Simulation summary

CaNi4Au8 intermetallic [I4/mmm] / r2SCAN meta-GGA / volume: 16.3 Å^3/atom
RhSbTe [Pca21] / r2SCAN meta-GGA / volume: 22.4 Å^3/atom
CaZn4Ga3 intermetallic [P4/mmm] / r2SCAN meta-GGA / volume: 18.2 Å^3/atom
C4H7NO4 [C2/c] / r2SCAN+rVV10 / volume: 7.9 Å^3/atom [experiment: volume 8.40 Å³/atom (293 K, diffraction)]
HgInGaSe4 (mercury indium gallium selenide) [I-4] / r2SCAN+rVV10 / volume: 26.8 Å^3/atom
Ba3In2Ge4 [C2/m] / r2SCAN meta-GGA / volume: 30.4 Å^3/atom
C28H26N2Te2 [P-1] / r2SCAN+rVV10 / volume: 10.1 Å^3/atom
Y2Pt3AlGe4 (yttrium platinum aluminum germanide) [P-4m2] / r2SCAN meta-GGA / volume: 18.3 Å^3/atom